First-principles data

PBEsol gives an AuInSn(11-20) slab (R-3m) (slab thickness = 9.3 Å) an electron work function of 4.25 eV.
PBEsol predicts that a TiW(010) slab (Cmmm) (slab thickness = 11.4 Å) has an electron work function of 4.11 eV.
PBEsol gives the (111) surface of molybdenum (Mo) (slab thickness = 7.2 Å) an electron work function of 4.19 eV. In experiments on it, the work function is 4.55 eV (bcc, single crystal, (111) face).
PW91 gives the (010) surface of indium monoselenide (InSe) (Pnnm) (slab thickness = 11.1 Å) an electron work function of 4.20 eV. Measurements on InSe (R3m) find a work function of 4.5 eV ((001) face, XPS secondary-electron cutoff).
PBEsol predicts that a MnNi4(110) slab (I4/mmm) (slab thickness = 3.4 Å) (remark: doubtful) has an electron work function of 5.11 eV.
LDA predicts that a 2D slab of hafnium ditelluride (HfTe2) (P-3m1) (N = 3 layers) has an electron work function of 5.02 eV.
PBEsol predicts that P on the Se site (PSe) in a sheet of zirconium diselenide (ZrSe2) (7.14% P substitution) has an electron work function of 5.98 eV.
r2SCAN gives the (110) surface of RhO2 (P42/mnm) (9.5 Å film) an electron work function of 6.65 eV.
LDA predicts that a sheet of TaWSe4 (Pmmn) (2 layers) has an electron work function of 5.61 eV.
r2SCAN predicts that a B20 osmium monosilicide(001) slab (slab thickness = 7.1 Å) has an electron work function of 4.91 eV.
r2SCAN+rVV10 predicts that a 2D slab of molybdenum ditelluride (MoTe2) (P21/m) (N = 3 layers) has an electron work function of 4.75 eV. As measured, MoTe2 (1T' (monoclinic), P21/m) has a work function of 4.5 eV (film, UPS).
PBEsol gives a NbZrN2(11-20) slab (P-6m2) (slab thickness = 7.6 Å) an electron work function of 3.86 eV.
LDA predicts that the (11-20) surface of AgAuSSe (R3m) (8.0 Å film) has an electron work function of 5.96 eV.
r2SCAN predicts that a ScInGaN3(11-20) slab (P3m1) (slab thickness = 4.8 Å) has an electron work function of 4.62 eV.
optB88-vdW predicts that a face-centered cubic ruthenium(311) slab (slab thickness = 11.5 Å) has an electron work function of 4.77 eV. In experiments on Ru (hcp, P63/mmc), the work function is 4.71 eV (298 K).
PBE+D3(BJ) gives a delafossite copper indium oxide(10-10) slab (slab thickness = 5.8 Å) an electron work function of 5.42 eV.